First-principles data

compound; symmetry; experimental value; functional; atomic volume [Å³ per atom]
CaLaCo₄Si₂; P-6m2; -; r2SCAN; 18
KCuF4; P21/c; -; r2SCAN; 15
Bi34Ir3Br37; P1; -; r²SCAN+rVV10; 33
Zr₂ZnSi; Amm2; -; r2SCAN; 18
CsErSiS₄; P2₁2₁2₁; volume = 26.51 Å³/atom (diffraction); r²SCAN+rVV10; 26
Rb₂TlNpSe₄; P2/m; -; r²SCAN+rVV10; 31
CrNi₆Ir; I4/mmm; -; r2SCAN; 11
Ba₂ZrVO₆; I4/mmm; -; r²SCAN+U; 14
Ag3SnI2F6; C2/m; -; r2SCAN; 20
Fr₄CuSb₂Cl₁₂; C2/m; -; r²SCAN+rVV10; 30
Rb₄HgF₆; R-3c; -; r2SCAN; 20
SrCaCuSi3; Fmmm; -; r2SCAN; 21
FrTiCl₃; C2/m; -; r²SCAN+U+rVV10; 29
Hf₄IrCu; P4/mmm; -; r2SCAN; 19
Ag8Zn; I4/mmm; -; r2SCAN; 17
K3PuO4(OH)2·2H2O; P21/c; -; r2SCAN; 12
Ta₆W₅Rh; Immm; -; r2SCAN; 17
Ni₄CuSb; C2/m; -; r2SCAN; 12
SbAsO₄; P2₁/c; SbAsO4 (P21/m): volume = 14.65 Å³/atom (diffraction); r2SCAN; 14
Y₂RuAg; Fm-3m; -; r2SCAN; 21
PbCd₅Cl₁₂; C2/m; -; r²SCAN+rVV10; 26
NdGa; Cmcm; volume = 26.04 Å³/atom (diffraction); r2SCAN; 26
Sr₄In₃Ge; Pmm2; -; r2SCAN; 34
SrBr₂; P4/n; volume = 32.08 Å³/atom (diffraction); r²SCAN+rVV10; 32
La₂FeCoSi₂; P-4m2; -; r2SCAN; 20
Sm₅As₂O₁₀Cl; C2/m; -; r2SCAN; 15
YPtIn₄; Cmcm; -; r2SCAN; 23
Sr₂Cu₂Al; R-3m; -; r²SCAN+rVV10; 29
TlTa₃O₆(SeO₃)₂; P-3m1; -; r2SCAN; 15
KBaCuH₄; P2₁/m; -; r2SCAN; 18
KAuNpSe₃; Cmcm; -; r²SCAN+rVV10; 27
ordered Ba₀.₅Sr₀.₂₅Ca₀.₂₅S; P2/m; -; r²SCAN+rVV10; 29